Computed values

HSE06@PBE gives monoclinic SnSi5C6 in No. 8 (+2.4% biaxial strain in the (001) plane) a theoretical Eg of 1.89 eV.
DFT-r2SCAN predicts that monoclinic HfZrO4 (hafnium zirconate) in No. 7 (-1.6% biaxial strain in the (001) plane) has a theoretical Eg of 4.57 eV.
PBE+D3(BJ) gives monoclinic SnTaSe4 in No. 10 (+4.5% uniaxial strain along [001], other dimensions held) a theoretical Eg of 0.00 eV.
DFT-PBEsol gives trigonal Mg3CdS4 in No. 156 a theoretical Eg of 2.04 eV.
RPBE predicts that monoclinic MnCdTe2 in No. 8 (+1.5% shear strain between [100] and [010]) has a theoretical Eg of 1.07 eV. Experimentally, unstrained MnCdTe2 (alloy, F-43m) has a band gap of 2.1 eV (293 K, optical absorption edge).
revPBE gives trigonal GaAlN2 in No. 156 a theoretical Eg of 2.72 eV.
DFT-PBEsol predicts that tetragonal Pb4C3Ge in No. 115 (+1.5% biaxial strain in the (001) plane) has a theoretical Eg of 0.00 eV.
PBE0 gives 3R-moly disulfide a theoretical Eg of 2.02 eV.
PBE0@PBE gives tetragonal Au2ClBr in No. 109 (-1.2% biaxial strain in the (001) plane) a theoretical Eg of 3.69 eV.
rSCAN predicts that orthorhombic AgNb in No. 51 has a theoretical Eg of 0.00 eV.
DFT-PBEsol predicts that tetragonal GeSi3O8 in No. 81 (+1.5% biaxial strain in the (001) plane) has a theoretical Eg of 5.17 eV.
DFT-PBE predicts that hexagonal K3Mo2Cl9 (potassium nonachlorodimolybdate(III)) in No. 194 has a theoretical Eg of 0.90 eV.
DFT (LDA) predicts that cinnabar (HgS) in P3221 (-1% biaxial strain in the (0001) plane) has a theoretical Eg of 0.87 eV. Experiment gives unstrained HgS (P3121) a band gap of 2.1 eV (red form).
RPBE gives orthorhombic Mg2SnO4 (magnesium orthostannate) in No. 55 a theoretical Eg of 2.37 eV.
DFT-PBEsol gives trigonal Ni3CuFe8 in No. 164 a theoretical Eg of 0.00 eV.
GLLB-SC gives orthorhombic Al2YN3 in No. 36 (-1% uniaxial strain along [010]) a theoretical Eg of 4.50 eV.
rSCAN predicts that Ba3SrSi8 in Cmmm (+1.6% biaxial strain in the (001) plane) has a theoretical Eg of 0.00 eV.
TPSS gives hexagonal Ni2Ge (dinickel germanide) in No. 194 (at 4.5 GPa) a theoretical Eg of 0.00 eV.
DFT-r2SCAN gives tetragonal YTaO4 (yttrium orthotantalate) in No. 115 a theoretical Eg of 2.83 eV. In the lab, YTaO4 (phase not stated) shows an optical gap of 5.2 eV (luminescence excitation spectrum).
HSE06@PBE predicts that tetragonal Al2GaYN4 in No. 111 (+1% uniaxial strain along [001]) has a theoretical Eg of 3.03 eV.
HSEsol predicts that trigonal ScGe2SbS5 in No. 156 has a theoretical Eg of 1.06 eV.
DFT-PBEsol predicts that NiRu in R-3m has a theoretical Eg of 0.00 eV.
DFT-r2SCAN predicts that rhombohedral NiO (nickelous oxide) in No. 166 has a theoretical Eg of 2.30 eV. Experimentally, it has a band gap of 4.0 eV (powder, O K-edge x-ray emission and absorption).
DFT (LDA) predicts that rhombohedral ScKSTe in No. 160 has a theoretical Eg of 0.65 eV.
DFT (LDA) gives monoclinic SnSiGe2 in No. 8 (remark: doubtful: the gap is so narrow that the bands may be crossed or inverted) a theoretical Eg of 0.03 eV.
DFT-PBEsol gives trigonal Mg3CdS3Te in No. 156 (+2% biaxial strain in the (0001) plane) a theoretical Eg of 1.04 eV.
GW (G₀W₀@LDA) predicts that ScAlN2 in P4/mmm (+2.4% biaxial strain in the (100) plane) has a theoretical Eg of 1.66 eV.
PBEsol+D3(BJ) predicts that hexagonal Ga2SeS in No. 186 has a theoretical Eg of 1.02 eV.
DFT-PBEsol gives monoclinic MnRbPBr in No. 9 (remark: not the ground state) a theoretical Eg of 0.00 eV.
HSE06@PBE gives WZ aluminium arsenide a theoretical Eg of 2.37 eV. In experiments on AlAs (zincblende, F-43m), the band gap is 2.15 eV (300 K, indirect, excitonic gap, photoluminescence).
WC gives rhombohedral Al2YLaO6 in No. 155 a theoretical Eg of 4.61 eV.
PBEsol+U gives cubic TiZrCa2O6 in No. 225 (on the lattice of Sr2ZrTiO6) a theoretical Eg of 2.50 eV.